Calculated properties

DFT-PBEsol run on Mn₂Co₃NiAu₂N (Fmm2, No. 42) finished: calculated band-gap energy = 0.00 eV
vdW-DF-cx run on Na₃Sr₃La₃O₂F₁₆ (P1, No. 1), closely spaced dopants (remark: doubtful: it includes the strain energy of another functional's geometry) finished: defect pairing energy (negative when pairing is favourable) = -2.179 eV
optPBE-vdW run on HfSnS₄ (C2/m, No. 12), substitutional Sb impurity at the Sn site (Sb_{Sn}), on 1 of 6 sublattice sites (remark: doubtful: it includes the strain energy of another functional's geometry) finished: energy of substitution = 0.54 eV
N12 run on MoRh₇ (Fm-3m, No. 225), neutral C interstitial (Cᵢ), 32-atom simulation cell finished: near-Fermi-level density of states (DOS, window half-width ≈ 0.4 eV) = 1.203 states/eV per atom
HISS run on Bi2Se2Te (R3m), sheet, 3 layers finished: calculated smallest valence-to-conduction band gap at the same k-point = 0.509 eV [expt.: bulk Bi2Se2Te (alloy, R-3m): band gap = 0.25 eV (ARPES at 10-80 K)]
r²SCAN+D3(BJ) run on Hf₃TiNbN₅ (R3m, No. 160), neutral vacancy on the Nb sublattice (V_{Nb}), 40-site supercell, all Δμ = 0 relative to the elemental phases (remark: doubtful) finished: defect formation energy = 1.03 eV
DFT (LDA) run on Ga₁₁GeSe₆S₆ (P3, No. 143), far configuration (remark: doubtful: it includes the strain energy of another functional's geometry) finished: defect pairing energy (negative when pairing is favourable) = -0.436 eV
DFT-r2SCAN run on ordered CdS₀.₂Te₀.₈ (Cm, No. 8), substitutional Tl impurity at the Cd site (Tl_{Cd}) (site 1 of 5), on 1 of 15 sublattice sites (remark: doubtful) finished: energy of substitution = 1.40 eV
DFT-r2SCAN run on RaSr₂S₃ (P-3m1, No. 164), neutral vacancy on the Ra sublattice (V_{Ra}), 24-atom simulation cell finished: mean radial displacement of the defect's first coordination shell (positive outward) = 0.131 angstrom, maximum host-atom displacement = 0.131 angstrom
DFT-PBEsol run on Mg2CdZnO4 (P-4m2), Ga substituting for Zn, 1 in 8 finished: energy of substitution = -0.80 eV
DFT-r2SCAN run on (110)-oriented CrRu₅Al₄ surface (P4/mmm, No. 123), 6.3 Å slab (remark: doubtful) finished: γ_surf = 2.50 J/m²
N12 run on La₅Si₃O (Fmmm, No. 69), neutral vacancy on the La sublattice (V_{La}) (17-fold site), 36-site supercell, all Δμ = 0 relative to the elemental phases (remark: doubtful: it includes the strain energy of another functional's geometry) finished: defect formation energy = 3.04 eV
DFT-r2SCAN run on Cs₂SeF₂Cl₄ (I4/mmm, No. 139), substitutional S impurity at the Cl site (S_{Cl}), on 1 of 16 sublattice sites finished: net spin magnetic moment per cell = 1 Bohr magnetons, largest on-site spin moment = 0.585 Bohr magnetons
DFT-PBEsol run on Mn5Ir (P-62m) finished: lowest optical phonon frequency at Γ (imaginary shown as negative) = 173.6 cm-1
HISS run on (10-10)-oriented Ca₆AuSb₂ surface (P-62m, No. 189), 7.1 Å slab finished: WF = 2.89 eV
DFT-PBEsol run on ZnGa2Po4 (I-42m) finished: calculated band-gap energy = 0.00 eV